Task: estimate the HSE06 result for Ti₂PtSi₂ [C2/m].
Answer: average DOS within approximately ±0.4 eV of the Fermi level 0.498 states/eV per atom and highest Γ-point phonon frequency of the simulation cell 533.8 cm-1

Task: estimate the r2SCAN result for Er₃InO [Pm3̄m] (cell parameters taken from Sc₃InO).
Answer: net spin moment 1.6 μB per atom

Q: What does AM05 give for SrZn5 [F-43m]?
A: The average DOS within approximately ±0.2 eV of the Fermi level is 0.366 states/eV per atom.

Task: estimate the HSE06 result for La₂AlCd [P4/mmm].
Answer: bulk elastic modulus 48 GPa

Task: estimate the r2SCAN result for TaCo2Ga [Fm-3m] (-1.2% biaxial strain in the (001) plane).
Answer: volume 13 Å3/atom
Measurements on unstrained TaCo2Ga (Fm-3m) find a volume of 12.99 Å³/atom (diffraction).

Task: estimate the PBEsol result for HfCo₃Zn₂ [P4/mmm].
Answer: elastic stiffness constant C33 289.6 GPa, elastic stiffness constant C44 89.45 GPa, maximum local spin moment 0.119 μ_B, Poisson's ratio (Voigt–Reuss–Hill average) 0.309, polycrystalline P-wave velocity 5.159 km/s and transverse wave speed cT in a polycrystalline solid 2.713 km/s

Q: What does PBEsol give for ScAgS₂ [R3̄m] (remark: doubtful)?
A: The effective mass of electrons is 0.39 m_e.

Task: estimate the SevenNet-0 (machine-learned potential) result for CsLi₂Sb [Amm2].
Answer: Hill shear modulus 7.86 GPa, aggregate Young's modulus Y (VRH) 20.36 GPa, Poisson's ratio (Voigt–Reuss–Hill average) 0.295, polycrystalline P-wave velocity 2.783 km/s, transverse wave speed cT in a polycrystalline solid 1.500 km/s and Debye characteristic temperature from elastic data 157.2 K

Task: estimate the HSE06 result for wurtz-stannite Ag₂CdSiS₄ ((010)-plane biaxial strain: +1.6%).
Answer: d_max from Ag to its first coordination shell 2.604 Å and (010) out-of-plane strain -1.716 %

Q: What does GFN1-xTB (tight binding) give for SnGeSi [C2/m] (-2.4% biaxial strain in the (100) plane)?
A: The energy relative to the unstrained structure is 10.75 meV per atom and the mean in-plane normal stress in the tension-positive convention is -2.629 GPa.

Task: estimate the PBEsol result for WZn₇ [Fm3̄m].
Answer: Poisson's ratio (Voigt–Reuss–Hill average) 0.311, polycrystalline P-wave velocity 4.581 km/s, transverse wave speed cT in a polycrystalline solid 2.397 km/s and Debye characteristic temperature from elastic data 330.7 K

Q: What does r2SCAN give for Zr₃TaCN₃ [Amm2]?
A: The mass density is 8.879 g/cm3, the mean nearest-neighbour (NN) spacing is 2.236 Å, the a-axis length is 3.225 Å, the cell length b is 6.463 Å, the lattice parameter c is 9.129 Å and the ⟨d⟩ from the Ta site to its 6 NNs is 2.238 Å.

Task: estimate the HSE06 result for KRhSSe [R3m].
Answer: computed energy gap 2.0 eV

Q: What does r2SCAN give for MnAu2Ga [Fm-3m] (-1.2% uniaxial strain along [110])?
A: The volume is 16 Å3/atom.

Task: estimate the MS-PBEl result for YScHf [I4mm].
Answer: formation energy 0.1 eV per atom

Q: What does HSE06 give for LuScNb₂O₈ [I4̄m2]?
A: The computed lowest direct band-gap energy E_dir is 5.300 eV.

Task: estimate the HSE06 result for CuIr₃ [Cmmm].
Answer: average DOS within approximately ±0.4 eV of the Fermi level 0.951 states/eV per atom and highest Γ-point phonon frequency of the simulation cell 223.3 cm-1

Task: estimate the r2SCAN result for Nb₂CuC [R3̄m].
Answer: computed energy gap 0.0 eV

Q: What does HSE06 give for Sn₃S₂Te₄ [P3m1]?
A: The computed energy gap is 0.0 eV.

Q: What does r2SCAN give for Mg₂Cd₄ZnS₇ [R3m]?
A: The mass density is 3.938 g/cm3, the mean nearest-neighbour (NN) spacing is 2.458 Å, the a-axis length is 4.058 Å, the lattice parameter c is 69.91 Å and the ⟨d⟩ from the S site to its 4 NNs is 2.491 Å.

Q: What does r2SCAN give for GaNbO₄ (gallium orthoniobate) [C2/m] ((010)-plane biaxial strain: +3%)?
A: The volume is 13 Å3/atom.
In experiments on unstrained GaNbO4 (C2), the volume is 12.59 Å³/atom (diffraction).

Task: estimate the PBEsol+D3 result for In₃Ga₂AlAs₆ [C222] (remark: doubtful: it includes the strain energy of another functional's geometry).
Answer: formation energy -0.3 eV per atom

Task: estimate the PBEsol result for ZnPbAs2 [I-42d].
Answer: elastic stiffness constant C33 79.79 GPa, elastic stiffness constant C44 34.56 GPa, Poisson's ratio (Voigt–Reuss–Hill average) 0.297, polycrystalline P-wave velocity 3.663 km/s, transverse wave speed cT in a polycrystalline solid 1.969 km/s and Debye characteristic temperature from elastic data 220.1 K

Q: What does HSE06 give for ordered V₂In₀.₅Ga₀.₅ [C2/m]?
A: The formation energy is -0.1 eV per atom.

Q: What does WC give for YZrZnCd [I4/mmm]?
A: The computed energy gap is 0.0 eV.

Q: What does LAK give for Ta₃Rh₅ [Cmmm] ((001)-plane biaxial strain: -0.8%)?
A: The average DOS within approximately ±0.2 eV of the Fermi level is 0.649 states/eV per atom.

Task: estimate the SG4 result for Zr₂V₂CN [P2/m].
Answer: volume 13 Å3/atom

Q: What does HSE06 give for Co₂Mn₃O₈ [P6₃mc] (remark: not the ground state; doubtful: the cells may be in different spin or electronic states, so their differences needn't come from the stated change)?
A: The computed energy gap is 0.0 eV.

Q: What does PBEsol give for Tl₂AsPF₈ [C2]?
A: The orientationally averaged electronic relative permittivity εr,∞ is 2.684 and the n∞ (orientational average) is 1.638.

Task: estimate the HSE12s result for Sr₃FeCu₂O₆ [C2/m] (cell parameters taken from Ca₃FeCu₂O₆).
Answer: maximum local spin moment 3.598 μ_B

Q: What does r2SCAN give for alpha-oxygen (at a pressure of 3 GPa)?
A: The net spin moment is 1.0 μB per atom.

Q: What does GW (G0W0 from HSE06) give for CsScSeTe [R3m] (cell parameters taken from CsYSeTe)?
A: The computed energy gap is 2.8 eV.